rhombohedral strontium titanium oxide (SrTiO₃) in #160 ((112̄0) biaxial strain, ε = +1.5%) was studied in PBE (remark: doubtful: the cells may differ in a second way, such as a distortion that only some of them made, so their differences needn't come from the stated change), where its lowest zone-centre optic mode frequency (negative when imaginary) equals 95.86 cm^-1, its average ε∞ equals 5.681 and its zero-frequency electronic refractive index (directional average) equals 2.384. Experimentally, unstrained SrTiO3 (Pm-3m) has a refractive index of 2.4028 (at 600 nm). Experimentally, unstrained SrTiO3 (cubic perovskite, Pm-3m) has an electronic permittivity of 5.1 (single crystal, ellipsometry). Within PBE+D3(BJ), 2H-SnS2 in P-3m1 (-2% uniaxial strain along [11-20]) is found to have a lowest zone-centre optic mode frequency (negative when imaginary) of 196.9 cm^-1, an average ε∞ of 8.249 and a zero-frequency electronic refractive index (directional average) of 2.872. Experimentally, unstrained SnS2 (P-3m1) has an electronic permittivity of 7.6 (in the basal plane, infrared reflectivity) and a refractive index of 2.85 (at 589 nm, middle principal value). 2H-copper indium oxide (shear strain of +3.6% between the [112̄0] and [0001] directions) was studied in vdW-DF-cx, where its lowest zone-centre optic mode frequency (negative when imaginary) equals 36.52 cm^-1. Within PET-OMAD-S (machine-learned potential), tetragonal Ca₂ZnO₂Cl₂ in #139 (at p = 5 GPa) is found to have a lowest zone-centre optic mode frequency (negative when imaginary) of 110.8 cm^-1. tetragonal InPS₄ in #82 was studied in PBEsol, where its lowest zone-centre optic mode frequency (negative when imaginary) equals 85.04 cm^-1. Within PET-OMat-S (machine-learned potential), InY4AlN6 in P3m1 is found to have a lowest zone-centre optic mode frequency (negative when imaginary) of 55.90 cm^-1. Within PET-OMat-S (machine-learned potential), cubic CrMn₂Sn in #225 is found to have a lowest zone-centre optic mode frequency (negative when imaginary) of 119.3 cm^-1. hexagonal CaHfAu₁₀ in #191 was studied in PET-OMat-S (machine-learned potential), where its lowest zone-centre optic mode frequency (negative when imaginary) equals -48.37 cm^-1. tetragonal PbSiGe₂ in #115 was studied in PBE, where its lowest zone-centre optic mode frequency (negative when imaginary) equals 53.49 cm^-1. MgSnN2 in P3m1 (on the lattice of MgGeN2) was studied in PBE, where its lowest zone-centre optic mode frequency (negative when imaginary) equals 93.51 cm^-1. Within GFN1-xTB (tight binding), wurtzite boron monophosphide in #186 ((0001) biaxial strain, ε = +0.5%) is found to have a lowest zone-centre optic mode frequency (negative when imaginary) of 191.5 cm^-1. Within SevenNet-l3i5 (machine-learned potential), trigonal In₂PSb in #156 is found to have a lowest zone-centre optic mode frequency (negative when imaginary) of 47.54 cm^-1. Within PBE, Pb2SSe in R-3m (-0.5% uniaxial strain along [1-100]) is found to have a lowest zone-centre optic mode frequency (negative when imaginary) of 34.05 cm^-1. Within PBEsol, a 2D form of Ti₂N₂FBr (ε_biax = +0.5% in plane) is found to have a lowest zone-centre optic mode frequency (negative when imaginary) of -146.3 cm^-1. Within PBE, a 2D form of BiInSe₃ (ε_biax = +0.8% in plane) is found to have a lowest zone-centre optic mode frequency (negative when imaginary) of 25.08 cm^-1. Within PBE+D3(BJ), tetragonal Ga₂PSb in #115 ((001) biaxial strain, ε = +1%) is found to have a lowest zone-centre optic mode frequency (negative when imaginary) of 66.68 cm^-1. Within PBEsol, FeSi-type RuGe ((001) biaxial strain, ε = -1.5%) is found to have a lowest zone-centre optic mode frequency (negative when imaginary) of 115.4 cm^-1. Within r2SCAN, a 2D form of MgCdBr₄ is found to have a lowest zone-centre optic mode frequency (negative when imaginary) of 59.82 cm^-1. A 2D form of tin(II) selenide (SnSe) was studied in SevenNet-0 (machine-learned potential), where its lowest zone-centre optic mode frequency (negative when imaginary) equals 37.94 cm^-1. B2 LaMg ((110) biaxial strain, ε = +1%) was studied in PBEsol, where its lowest zone-centre optic mode frequency (negative when imaginary) equals 193.6 cm^-1. Within PBE+D3, trigonal Zn₃SeTe₂ in #156 is found to have a lowest zone-centre optic mode frequency (negative when imaginary) of 59.92 cm^-1. Within PBEsol, Ga in Cmce (-0.8% uniaxial strain along [010]) is found to have a lowest zone-centre optic mode frequency (negative when imaginary) of 73.59 cm^-1. Within SevenNet-l3i5 (machine-learned potential), Zr5TiN6 in P-3m1 is found to have a lowest zone-centre optic mode frequency (negative when imaginary) of 84.17 cm^-1. Within PET-OMat-S (machine-learned potential), tetragonal SrVAs₂ in #139 is found to have a lowest zone-centre optic mode frequency (negative when imaginary) of -148.2 cm^-1.